Crystal & Symmetry & System & experiment & Method & Remark & Result \\
\hline
RhNi3Pd2 & P4/mmm, #123 & - & - & r2SCAN & - & volume 12.8 Å³/atom \\
C3H6N10O3 & P1, #1 & - & - & rVV10 & - & hole mass (harmonic mean over directions) 1.865 m_e \\
PdS & P63/mmc, #194 & - & - & rVV10 & - & density of states within about 0.2 eV of the Fermi level 0.553 states/eV per atom \\
HgGe2SnTe4 & Cmmm, #65 & - & - & PET-OMat-S (machine-learned potential) & - & shear modulus (Hill average) 18.74 GPa; Young's modulus (Hill average) 49.26 GPa; Poisson's ratio (Hill average) 0.314; longitudinal speed of sound in a polycrystal 3.156 km/s; transverse speed of sound in a polycrystal 1.643 km/s; elastic Debye temperature 177.9 K \\
Ca4P2ClI & R-3m & - & - & PET-OMat-S+D3(BJ) (machine-learned potential) & - & elastic constant C44 23.83 GPa; Poisson's ratio (Hill average) 0.230; longitudinal speed of sound in a polycrystal 4.921 km/s; transverse speed of sound in a polycrystal 2.913 km/s; elastic Debye temperature 322.3 K \\
CuNiO2 & I4122, #98 & - & - & PBEsol+DMFT & - & largest lasting moment of a d shell in the paramagnet 1.799 μB; largest instantaneous moment of a d shell 1.855 μB \\
ZrMo3 & Fm-3m & - & - & r2SCAN & - & density 9.348 g/cm³; mean distance to the nearest neighbour 2.796 Å; lattice constant a 6.458 Å; mean distance from the Zr site to its 8 nearest neighbours 2.796 Å \\
ZnWO4 & P2/c & at 5 GPa & ZnWO4 (P2/c) at ambient pressure: volume 11.07 Å³/atom (293 K, diffraction) & r2SCAN & - & volume 10.7 Å³/atom \\
chalcopyrite CdSiP2 & - & -2.4% [110] uniaxial strain & - & WC & - & mean electron effective mass 0.33 m_e \\
C8H32B6CrO2 & P21/c, #14 & pressure: 6 GPa & - & r²SCAN+rVV10 & not the ground state; doubtful: the run may have ended in a false, metastable or unconverged electronic or spin state & net magnetic moment 0.04 μB/atom \\
AlGeTe3 & P-31m, #162 & - & - & LDA & doubtful: it includes the strain energy of another functional's geometry & formation energy -0.22 eV/atom \\
KAgZn2F6 & P4/mmm & - & - & HSE06 & - & lattice constant a 4.064 Å; lattice constant c 8.124 Å; density 4.848 g/cm³; mean distance to the nearest neighbour 2.194 Å \\
SnSi2O6 & C222, #21 & under biaxial strain of -2.4% in the (001) plane & - & PBEsol & - & mean electron effective mass 0.62 m_e \\
Ir2NiCu2Al5 & Cm, #8 & under biaxial strain of +1.5% in the (010) plane & - & r2SCAN & - & calculated band gap 0.00 eV \\
TiMnCo4 & F-43m, #216 & - & - & r2SCAN & doubtful: it includes the strain energy of another functional's geometry & formation energy -0.21 eV/atom \\
B5PN2Sb2 & I-4m2, #119 & - & - & HSE06 & - & calculated band gap 0.92 eV \\
Pr2O2S & P-3m1 & +1.5% biaxial strain in the (11-20) plane & - & SevenNet-l3i5 (machine-learned potential) & - & energy relative to the unstrained cell 4.485 meV/atom; mean in-plane stress, positive in tension 2.461 GPa \\
MnFeCo2Ge2 & Pmc21, #26 & - & - & r2SCAN & - & net magnetic moment 1.14 μB/atom \\
BaAg2SiO3Se & Cmm2, #35 & under biaxial strain of -1% in the (100) plane & - & PBEsol & - & mean electron effective mass 0.31 m_e \\
orthorhombic perovskite BiInO3 & Pna21, #33 & +1.6% [010] uniaxial strain & - & TM & - & calculated band gap 3.02 eV \\
MoAsF6 & R-3 & - & - & r2SCAN & - & reflectance at 589 nm 9.700 %; refractive index at 589 nm 1.905; extinction coefficient at 589 nm 0.000; refractive index at 193 nm 1.750; extinction coefficient at 193 nm 0.656 \\
SrCa3S4 & Cmmm, #65 & - & - & PBEsol & - & hole mass (harmonic mean over directions) 0.477 m_e \\
InS & Pm-3m, #221 & - & - & HSE12s & - & density of states within about 0.2 eV of the Fermi level 0.220 states/eV per atom; mean Fermi velocity 12.05 10⁵ m/s \\
YScIn2N4 & I-4m2 & on the lattice of YScGa2N4 & - & HSE06 & - & calculated band gap 2.55 eV \\
CaLaY2Te4 & P2/m, #10 & +0.8% [001] uniaxial strain & - & BEEF-vdW & - & volume 31.8 Å³/atom \\
Ca4Bi2O & I4/mmm & +1% uniaxial strain along [100] & - & HSE12 & - & calculated smallest direct gap 2.002 eV \\
MgTiO3 & Cmcm, #63 & - & MgTiO3 (geikielite, R-3): band gap 3.7 eV & HSE06 & - & calculated band gap 3.47 eV \\
CrGeF4 & C2/c, #15 & - & - & PET-OMat-S (machine-learned potential) & not the ground state & lowest optical phonon at the zone centre (negative if imaginary) -174.0 cm⁻¹ \\
Mg4Au3Al & R-3m, #166 & - & - & PBEsol & - & formation energy -0.45 eV/atom \\
NiTi austenite & - & - & formation enthalpy -62.19 kJ/mol (solution calorimetry in liquid Al) & mBEEF & - & formation energy -0.38 eV/atom \\
rhombohedral Lu6MoO12 & R-3, #148 & -1% [0001] uniaxial strain & - & PET-OMat-S+D3(BJ) (machine-learned potential) & - & energy relative to the unstrained cell 0.913 meV/atom; uniaxial stress, positive in tension -2.410 GPa \\
YNbN2 & P3m1, #156 & P3m1 chemical order, 12% hetero-pairs & - & MACE-MPA-0 (machine-learned potential) & - & volume 12.5 Å³/atom \\